Calculated properties

Within M06-SX, SC16 aluminum arsenide (same cell size and shape as GaAs) is found to have a theoretical band gap of 1.2 eV. Measurements on unstrained AlAs (F-43m) find a band gap of 2.16 eV (approximate).
Within LDA, iron tetranitride [P-1] (-2% isotropic strain within the (001) plane) is found to have a density of states within about 0.2 eV of the Fermi level of 0.349 states/eV per atom, a spin polarisation near the Fermi level of -39.42 % and a largest spin moment on one atom of 0.146 μB.
zinc-blende cadmium selenide (-1.5% uniaxial deformation along [110]) was studied in bond-order (force field) (remark: without LO-TO splitting), where its top optical phonon equals 229 cm-1. In the lab, unstrained CdSe (zincblende, F-43m) shows a zone-centre TO phonon of 169 cm⁻¹ (300 K).
ordered Ti0.5Zr0.5NbSi [I4mm] was studied in MACE-MPA-0 (machine-learned potential) (remark: without LO-TO splitting), where its top optical phonon equals 330 cm-1.
KCP [Cc] was studied in GGA-PBEsol, where its energy of formation equals 0.6 eV/atom.
Mg3Zr2TiPd6 [Immm] was studied in BEEF-vdW, where its volume equals 17 Å³/atom.
Within r2SCAN+SOC, K4PdPtH4 [Cmmm] is found to have a mean electron mass of 0.36 m_e.
Within r2SCAN+rVV10, Pt6Zn2N [Fm-3m] is found to have a volume of 14 Å³/atom.
Pb2Sn2SeSTe2 [Pm] was studied in vdW-DF-cx, where its volume equals 29 Å³/atom.
Within GGA-PBEsol, KBaSF [P4/nmm] is found to have an energy of formation of -2.3 eV/atom.
GdPb3 [R-3m] was studied in r²SCAN, where its volume equals 29 Å³/atom. When GdPb3 (Pm-3m) is measured, the volume is 28.13 Å³/atom (diffraction).
ordered Cd1.5Zn0.5CuO3 [C2] was studied in GGA-PBEsol, where its volume equals 17 Å³/atom.